| formula | space group | system | observed | functional | result |
|---|---|---|---|---|---|
| MgS | P63mc, hexagonal | point defect Li_Mg (site 4 of 4), 1 in every 24 substituted | - | r²SCAN | largest on-site spin moment 0.168 Bohr magnetons |
| NiCuO4 | Imma | (110) surface, 4.0 Å film | - | PBE | largest on-site spin moment 0.344 Bohr magnetons |
| (11-20) AuCrS2 surface | R-3m, rhombohedral | t_film = 7.1 Å | - | HSE06 | largest on-site spin moment 3.188 Bohr magnetons |
| TiBr3 | - | 2D sheet | - | revPBE | largest on-site spin moment 0.768 Bohr magnetons |
| LiMnO2 | Fddd, orthorhombic | - | LiMnO2 (Pmmn): ordered moment = 3.69 μB (for Mn, 11 K, neutron powder diffraction) | WC | largest on-site spin moment 3.472 Bohr magnetons |
| Ba2TiRuO6 | Fm-3m, cubic | - | - | HSE06+D3(BJ) | largest on-site spin moment 1.153 Bohr magnetons |
| Si6CN7 | P1, triclinic | two solute atoms near each other | - | PBEsol | largest on-site spin moment 0.413 Bohr magnetons; pair interaction energy E_int (negative values indicate attraction) -0.308 eV |
| double perovskite Ba2NaOsO6 | - | - | - | HSE06 | largest on-site spin moment 0.439 Bohr magnetons |